Simulation summary

## Zr<sub>2</sub>Mg [I4/mmm]
GGA-PBEsol results
average volume per atom: 22.3 A^3/atom

## Be<sub>3</sub>MgSeTe<sub>3</sub> [R3m], -0.8% uniaxial strain along [0001]
r2SCAN meta-GGA results
average volume per atom: 23.6 A^3/atom

## Hg2SSe [P-4m2]
r2SCAN meta-GGA results
average volume per atom: 27.8 A^3/atom

## Ba2Zn2SiPb [P-6m2]
r²SCAN+rVV10 results
average volume per atom: 29.5 A^3/atom

## SnSi<sub>3</sub> [P3m1], at 4 GPa
PET-OMAD-S (machine-learned potential) results
average volume per atom: 22.1 A^3/atom

## In<sub>3</sub>TeIS [P3m1]
GGA-PBEsol results
average volume per atom: 29.0 A^3/atom

## Sc<sub>2</sub>BiS [C2/m]
MS1 results
average volume per atom: 22.0 A^3/atom

## Mo<sub>2</sub>CuRh [P4/mmm]
BEEF-vdW results
average volume per atom: 14.5 A^3/atom

## HfPtSi [P-62m]
PET-OMAD-S (machine-learned potential) results
average volume per atom: 15.9 A^3/atom
expt.: HfPtSi (Pnma): volume = 15.91 Å³/atom (diffraction)

## Ti<sub>4</sub>Pt<sub>4</sub>GeSi<sub>3</sub> [I-42m]
r2SCAN meta-GGA results
average volume per atom: 17.0 A^3/atom

## NaSr<sub>2</sub>LaSe<sub>4</sub> [P2/m]
PBEsol+D3 results
average volume per atom: 28.0 A^3/atom

## silica [Ibam], -3.6% biaxial strain in the (010) plane
r2SCAN meta-GGA results
average volume per atom: 12.2 A^3/atom
expt.: unstrained SiO2 (P3221): volume = 12.56 Å³/atom (diffraction)

## TiMo<sub>2</sub>Sb [P4<sub>2</sub>/mmc]
SevenNet-0 (machine-learned potential) results
average volume per atom: 16.6 A^3/atom

## Mg<sub>4</sub>PdCu [I422]
PET-OMat-S (machine-learned potential) results
average volume per atom: 18.6 A^3/atom

## Ag<sub>4</sub>Zn<sub>2</sub>Al [Cmmm]
HSE06 hybrid DFT results
average volume per atom: 17.5 A^3/atom

## TiRhCuSi2 [I-4m2]
revTPSS results
average volume per atom: 13.8 A^3/atom

## Rh<sub>2</sub>PdGa [I4/mmm]
r²SCAN+D3(BJ) results
average volume per atom: 13.9 A^3/atom

## LaLuNb<sub>2</sub>O<sub>8</sub> [Cm], +2% biaxial strain in the (001) plane
r2SCAN meta-GGA results
average volume per atom: 13.7 A^3/atom

## Sc2Si3Ge [R-3m]
GGA-PBEsol results
average volume per atom: 16.2 A^3/atom

## TaSi2 [Fddd]
HSE06 hybrid DFT results
average volume per atom: 14.5 A^3/atom
expt.: TaSi2 (P6422): volume = 14.47 Å³/atom (diffraction)

## Pb<sub>3</sub>SnSe<sub>4</sub> [C2/m]
r2SCAN meta-GGA results
average volume per atom: 28.9 A^3/atom

## diplatinum silicide [I4/mmm]
AM05 results
average volume per atom: 15.2 A^3/atom
expt.: volume = 15.49 Å³/atom (diffraction)

## MoTi2Al [Fm-3m]
GGA-PBEsol results
average volume per atom: 15.5 A^3/atom

## In<sub>4</sub>GaPSb<sub>4</sub> [R3m]
HSE06 hybrid DFT results
average volume per atom: 31.9 A^3/atom

## In<sub>2</sub>Ga<sub>5</sub>P<sub>6</sub>Sb [R3m]
HSE06 hybrid DFT results
average volume per atom: 23.0 A^3/atom

## Ca<sub>2</sub>PbBr<sub>6</sub> [C2/m], +2.4% biaxial strain in the (001) plane
r²SCAN+D3(BJ) results
average volume per atom: 34.5 A^3/atom

## BaSr<sub>3</sub>Mg<sub>4</sub> [Im-3m]
GGA-PBEsol results
average volume per atom: 36.2 A^3/atom

## ScRh<sub>5</sub> [Cmmm]
MACE-MPA-0 (machine-learned potential) results
average volume per atom: 14.8 A^3/atom

## CaCl2 [P42/mnm]
r2SCAN meta-GGA results
average volume per atom: 28.5 A^3/atom
expt.: CaCl2 (Pnnm): volume = 28.09 Å³/atom (diffraction)

## PbAlBHfSe<sub>6</sub> [R3]
MACE-MPA-0+D3(BJ) (machine-learned potential) results
average volume per atom: 24.4 A^3/atom

## Mn<sub>2</sub>Pt<sub>3</sub> [I4/mmm]
PET-OMat-S (machine-learned potential) results
remark: not the ground state
average volume per atom: 15.1 A^3/atom

## Ba<sub>2</sub>SrCa [F-43m]
r2SCAN meta-GGA results
average volume per atom: 56.2 A^3/atom